Calculated properties

Ta₂Ni₉Sn (P4/mmm, No. 123) by r2SCAN → saturation magnetization 0.076 T, spin polarization ratio at the Fermi level 7 %
Sr₂CaAl₉ (R3̄m, No. 166) by r2SCAN → per-atom electron population of the occupied Al(3p) states 2.4, normalized first moment of the occupied Al 3p projected density of states about E_F -3.25 eV
Mg₂VRh₃ (P4/mmm, No. 123) by r2SCAN → minimum vanadium–rhodium bond distance d_min 2.58 Å, minimum magnesium–rhodium bond distance d_min 2.63 Å
Sr2Zn3InSn4 (P-4m2) by r2SCAN → mean Bader charge on strontium atoms 1.42 e, mean Bader charge on zinc atoms -0.12 e, mean Bader charge on indium atoms 0.01 e, mean Bader charge on tin atoms -0.62 e
TlPdUSe3 (Cmcm) by r2SCAN+rVV10 → heat of formation -1.0 eV atom⁻¹
TlPbBiCl₆ (P3̄1c, No. 163) by r2SCAN+rVV10 → in-plane electron effective mass m*_ab 0.61 m₀, electron mass parallel to the c-axis 1.3 m₀
BaScAs (P4/nmm, No. 129) by r2SCAN+rVV10 → minimum scandium–arsenic bond distance d_min 2.79 Å, minimum barium–arsenic bond distance d_min 3.41 Å
Hf7S12 (P-1) by r2SCAN → per-atom electron population of the occupied Hf(5d) states 2.8, per-atom electron population of the occupied S(3p) states 4.6, normalized first moment of the occupied S 3p projected density of states about E_F -4.34 eV
La₂VPt₃Ge₄ (P4̄m2, No. 115) by r2SCAN → heat of formation -1.0 eV atom⁻¹
Zr4PtGa3 (Pmm2) by r2SCAN → reflectance at 450 nm 43 %, reflectance at 550 nm 49 %, reflectance at 633 nm 52 %, reflectance at 650 nm 53 %
C₁₁H₁₈O₃S₂ (P2₁, No. 4) by r2SCAN+rVV10 → average QTAIM atomic volume of C 7.7 Å^3, average QTAIM atomic volume of H 6.5 Å^3, average QTAIM atomic volume of O 14.1 Å^3, average QTAIM atomic volume of S 25.8 Å^3
YTaGe (P4/nmm, No. 129) by r2SCAN → net magnetization 0.2 Bohr magnetons per atom
Ca₃EuI₈ (R3̄m, No. 166) by r2SCAN+rVV10 → net magnetization 0.6 Bohr magnetons per atom
LaNi4Zn8 (I4/mmm) by r2SCAN → Fermi-level density of states 0.61 per eV per atom
CsTmSiS₄ (P2₁2₁2₁, No. 19) by r2SCAN+rVV10 → cell volume per atom 26 Å³ per atom; vs observed: volume 26.38 Å³/atom (diffraction)
Rb4NiAs2 (R-3m) by r2SCAN+rVV10 → in-plane electron effective mass m*_ab 2.7 m₀, electron mass parallel to the c-axis 2.6 m₀
MgRhPt₆ (P4/mmm, No. 123) by r2SCAN → ρλ product along the least favorable axis 7.59 ×10⁻¹⁶ Ω m², transport spin polarization 12 %
Sr₂Zn₃ (Cmcm, No. 63) by r2SCAN → N_4d(E_F) of Sr in states/(eV·Sr atom) 1.05, N_3d(E_F) of Zn in states/(eV·Zn atom) 0.006
RbZn₂NpBr₈ (R3̄, No. 148) by r2SCAN+rVV10 → saturation magnetization 0.12 T
Cu₅Sn₂S₇ (Cc, No. 9), 119Sn Mössbauer spectrum by r2SCAN → average Mössbauer isomer shift (IS) referenced to CaSnO₃ or SnO₂ 1.70 mm/s
Rh₃IrGa₄ (P4/mmm, No. 123) by r2SCAN → heat of formation -0.7 eV atom⁻¹
BaSrZnTe₃ (Pnma, No. 62) by HSE06 → theoretical bandgap 2.0 eV
Ag₂TiI₆O₁₈ (R3̄, No. 148) by r2SCAN → C15 10.8 GPa
MnNiRhGa (F4̄3m, No. 216) by r2SCAN → unscreened Drude plasma frequency ħω_p 5.64 eV, ħω of the lowest plasmon 14.86 eV, plasmonic quality factor −ε_1/ε_2 at 633 nm 0.03, total solar absorptance of an opaque surface 44 %, light transmittance τ_v of a 10 nm layer 31 %, mean ε2 over 800–2500 nm (interband only, no Drude term) 16
CsNaMg₂Bi₂ (P4mm, No. 99) by r2SCAN with spin–orbit coupling → r2SCAN+SOC band gap 0.09 eV
YBiCu₂O₂Se₂ (P4mm, No. 99) by HSE06 → theoretical minimum vertical gap between the valence and conduction bands 1.42 eV, theoretical E_g^SOC 1.08 eV, theoretical direct gap E_g,dir with spin-orbit coupling included 1.08 eV
Cr2FeGeN (Pmm2) by r2SCAN with spin–orbit coupling → Fe orbital moment for magnetization along the a axis 0.065 μ_B, Fe orbital moment for magnetization along the b axis 0.038 μ_B
YZr3Ir2 (Pmc21) by r2SCAN → wavelength of the reflectance dip 420 nm, reflectivity at the dip wavelength 43 %
RbMnHP₃O₁₀ (C2/c, No. 15) by r2SCAN+U → electron band mass 0.89 m₀
SrRh₂Si (P6₃/mmc, No. 194) by r2SCAN → heat of formation -0.8 eV atom⁻¹
Rb₂BiPaO₆ (Fm3̄m, No. 225) by r2SCAN → electron band mass 0.58 m₀
HfRhAl (Pnma, No. 62) by r2SCAN → reflectance at 450 nm 49 %, reflectance at 550 nm 50 %, reflectance at 633 nm 54 %, reflectance at 650 nm 54 %